{"formula": "LiMn4GaAs4", "sg": "#121", "xc": "r2SCAN", "computed E_gap [eV]": 0.62}
{"formula": "CsTlP2S6", "sg": "#5", "xc": "r2SCAN+rVV10", "magnetic moment per atom [Bohr magnetons per atom]": 0.00}
{"formula": "LaAcS3", "sg": "Pnma", "xc": "HSE06", "computed E_gap [eV]": 1.94}
{"formula": "MgZr2Cu3", "sg": "#164", "xc": "PBE", "density [g cm⁻³]": 6.51, "energy of cohesion [eV/atom]": 4.22, "D(E_F) [per eV per atom]": 0.84}
{"formula": "BaSrZnWO6", "sg": "#82", "xc": "HSE06", "computed E_gap [eV]": 4.64, "lab value": "BaSrZnWO6 (Fm-3m): band gap = 3.5 eV (powder, 295 K, diffuse reflectance)"}
{"formula": "Li4Cu2S3", "sg": "#63", "xc": "DD-r2SCANH with spin-orbit coupling", "computed E_gap [eV]": 3.50}
{"formula": "CuAl2PN4", "sg": "#121", "xc": "HSE06", "computed lowest direct bandgap [eV]": 4.07}
{"formula": "Au(AsF6)F2", "sg": "#2", "xc": "r2SCAN+D4", "density [g cm⁻³]": 5.02, "formation energy ΔE_cp relative to the most competing phases [meV/atom]": 14}